Comparing methods with experiment: Poisson's ratio

rutile MgF2 (P42/mnm): calculated: AM05 0.271; PBE0 0.272; LAK 0.284; DFT (r2SCAN) 0.278; DFT (PBE) 0.271 | lab: 0.271 (polycrystal, 293 K, hot pressed); 0.269; 0.26 (rutile, single crystal)
forsterite (Mg2SiO4) (Pnma): calculated: B3LYP 0.243; PBE0 0.241; DFT (PBE) 0.243; DFT (PBEsol) 0.244; hybrid DFT (HSE06) 0.241 | lab: 0.241 (295 K, Voigt-Reuss-Hill average of measured elastic constants); 0.242 (forsterite); 0.239 (orthorhombic, polycrystal, 293 K, isotropic average from single-crystal data)
bcc Cr: calculated: DFT (LDA) 0.305; HSEsol 0.107; DFT (PBE) 0.291; DFT (PBEsol) 0.296; hybrid DFT (HSE06) 0.09 | lab: 0.212 (300 K)
Mg2Pb (Fm-3m): calculated: DFT (r2SCAN) 0.192; DFT (PBEsol) 0.256; DFT (PBE) 0.235; DFT (LDA) 0.245; r²SCAN+rVV10 0.193 | lab: 0.21